First-principles data

Compound  Symmetry  System  Method  Remark  Result  experiment
S4Se2VZr2  C2/m  -  r2SCAN+D3(BJ)  -  density 4.342 g/cm³; mean distance to the nearest neighbour 2.472 Å; lattice constant a 6.274 Å; lattice constant b 10.74 Å; lattice constant c 5.895 Å; β of the conventional cell 90.17 °  -
ordered Cd0.5Zn0.5Se0.5Te0.5  Pmm2  (001) in-plane biaxial strain of +2%  r²SCAN  -  energy relative to the unstrained cell 3.431 meV/atom; mean in-plane stress, positive in tension 1.019 GPa  -
As4BeMgSi2  I-4  -  r²SCAN  without LO-TO splitting  highest zone-center phonon frequency 476 cm-1  -
Ba3Lu2O7  I4/mmm  +2% biaxial strain in (110), no Poisson relaxation  r²SCAN  -  mean distance to the nearest neighbour 2.326 Å; shortest distance from Ba to its first shell of neighbours 2.673 Å; longest distance from Ba to its first shell of neighbours 3.098 Å  -
ordered AgGaTe0.5S1.5  C2  -  r²SCAN  -  computed smallest direct gap 1.332 eV  -
As2EuMn2  P-3m1  -  PET-OMat-S (machine-learned potential)  not the ground state  formation energy -0.52 eV/atom  -
NiAs-type BaO  -  -  DD-r2SCANH  -  computed band gap 4.73 eV  BaO (Fm-3m): band gap = 4.2 eV (single crystal)
CdZn4S4Te  R3m  -  r²SCAN  -  formation energy -0.82 eV/atom  -
Te  R-3  at p = 0.5 GPa  HSE  -  computed band gap 1.27 eV  Te (P3221) at ambient pressure: band gap = 0.33 eV
In2Al2PBi3  P3m1  -  r²SCAN  -  lowest optical phonon at the zone centre (negative if imaginary) 22.75 cm⁻¹  -
Cd3Cu  P4/mmm  -  LDA  doubtful  density of states within about 0.2 eV of the Fermi level 0.375 states/eV per atom; mean Fermi velocity 10.07 10⁵ m/s  -
AsCsZn  C2/m  -  r²SCAN  -  static dielectric constant 10.8  -
CdPb3Se4  C2/m  -  r²SCAN  -  lattice constant a 14.18 Å; lattice constant b 4.279 Å; lattice constant c 7.447 Å; density 7.840 g/cm³; mean distance to the nearest neighbour 2.942 Å; β of the conventional cell 100.1 °  -
AuNbTi  P4/nmm  -  r2SCAN+SOC  -  volume 17.2 Å³/atom  -
Mg2O4Si  Cmc21  (001) in-plane biaxial strain of +1.2%  GGA-PBEsol  -  computed smallest direct gap 4.573 eV  unstrained Mg2O4Si (forsterite, Pnma): band gap = 8.7 eV (300 K, normal-incidence specular reflectance)
TaAu5  P-62m  -  r²SCAN  -  density of states within about 0.2 eV of the Fermi level 0.356 states/eV per atom; Drude plasma energy (mean over directions) 4.353 eV; Drude plasma energy (in the basal plane) 4.471 eV; Drude plasma energy (along c) 4.106 eV; resistivity times mean free path, ρλ (mean over directions) 16.89 10⁻¹⁶ Ω m²; resistivity times mean free path, ρλ (in the basal plane) 16.18 10⁻¹⁶ Ω m²  -
As2BaCu  Cmcm  -  r²SCAN  -  volume 22.8 Å³/atom  -
MgNOSc  P4/mmm  under uniaxial strain of +2.4% in the [001] direction, other dimensions fixed  HSE  -  computed band gap 1.99 eV  -
Au2NiZn3  P4/mmm  -  r²SCAN  -  formation energy -0.21 eV/atom  -
dhcp Pd  P63/mmc  -  GFN1-xTB (tight binding)  without LO-TO splitting  highest zone-center phonon frequency 186 cm-1  -
w-BN  -  -  GGA-PBEsol  -  computed smallest direct gap 8.211 eV  BN (hexagonal (layered), P63/mmc): smallest direct gap = 6.42 eV (film, 300 K, photocurrent excitation spectroscopy)
CdCu2PbSTe3  Cm  -  HSE  -  formation energy -0.30 eV/atom  -
Ga2GeO4  Ama2  (010) in-plane biaxial strain of -2%  GFN1-xTB (tight binding)  -  energy relative to the unstrained cell 5.618 meV/atom; mean in-plane stress, positive in tension -2.923 GPa  -
V7Al  Cmmm  -  HSE  -  formation energy -0.14 eV/atom  -
CNTa2  Amm2  -  HSE  -  density of states within about 0.4 eV of the Fermi level 0.237 states/eV per atom  -
Ca2HfVSb4  P2/m  -  r²SCAN  -  density 6.114 g/cm³; mean distance to the nearest neighbour 2.915 Å; lattice constant a 7.082 Å; lattice constant b 4.191 Å; lattice constant c 7.687 Å; β of the conventional cell 108.5 °  -
In3Al2PAs4  R3m  -  HSE  -  formation energy -0.44 eV/atom  -
ordered Cs0.5Rb0.5In0.5Ga0.5O2  I-4  at p = 3 GPa  GGA-PBEsol  -  volume 17.4 Å³/atom  -
ScTiP2  P4/mmm  -  SevenNet-0 (machine-learned potential)  -  shear modulus (Hill average) 48.82 GPa; Young's modulus (Hill average) 128.6 GPa; elastic constant C11 190.7 GPa; elastic constant C12 134.1 GPa; elastic constant C13 46.94 GPa; elastic constant C33 225.0 GPa  -
SeSnZn  P3m1  -  GGA-PBEsol  without LO-TO splitting  highest zone-center phonon frequency 158 cm-1  -
GaHfPt  P63/mmc  -  optB88-vdW  -  density of states within about 0.2 eV of the Fermi level 0.526 states/eV per atom; shear modulus (Hill average) 55.93 GPa; Young's modulus (Hill average) 150.2 GPa; elastic constant C11 287.8 GPa; elastic constant C12 131.9 GPa; elastic constant C13 114.4 GPa  -
ordered SnPbSTe0.5Se0.5  Pm  +1.2% strain applied along the [100] axis  evGW0@r2SCAN  -  computed band gap 1.06 eV  -